Simulation summary

Task: estimate the PBE+D3(BJ) result for InGaN2 (space group P-4m2, No. 115) (+2% uniaxial strain along [100]).
Answer: calculated bandgap energy 0.17 eV
Measurements on In0.5Ga0.5N (alloy, wurtzite, P63mc) find a band gap of 1.75 eV (film, 295 K, optical absorption).

Task: estimate the SevenNet-l3i5 (machine-learned potential) result for B1 aluminium nitride (remark: without LO-TO splitting).
Answer: highest-frequency Γ mode without LO–TO splitting 383 cm⁻¹
As measured, AlN (F-43m) has a highest zone-centre phonon of 646 cm⁻¹ (film, infrared spectroscopic ellipsometry).

Task: estimate the DFT (PBEsol) result for SnWO5 (space group Pm, No. 6) (-1.6% biaxial strain in the (001) plane).
Answer: mean atomic volume 13.2 Å^3/atom

Task: estimate the DFT (PBEsol) result for AuAgZn2 (space group Fm-3m) (+1.6% biaxial strain in the (001) plane).
Answer: ρ 11.89 g/cm^3, mean NN distance 2.705 Å, shortest Au–X distance (X in the first shell) 2.705 Å, longest Au bond length in the first coordination shell 2.705 Å and strain perpendicular to the (001) plane -2.989 %

Task: estimate the DFT (PBEsol) result for SrCaRu2O6 (space group P4/mmm).
Answer: magnetization M 0.00 μB/atom

Q: What does DFT (PBEsol) give for TaWN2 (space group Pmm2, No. 25)?
A: The longest W bond length in the first coordination shell is 2.197 Å.

Q: What does DFT (PBEsol) give for chalcopyrite CuGaTe2 (space group I-42d)?
A: The a is 5.988 Å, the unit-cell edge length c is 11.96 Å, the ρ is 6.018 g/cm^3 and the mean NN distance is 2.567 Å.
In experiments on it, a = 6.013, c = 11.92 Å (chalcopyrite) and the density is 5.99 g/cm³ (chalcopyrite).

Task: estimate the DFT (PBEsol) result for Zr4C3Si (space group P63/mmc).
Answer: E_f -0.92 eV/atom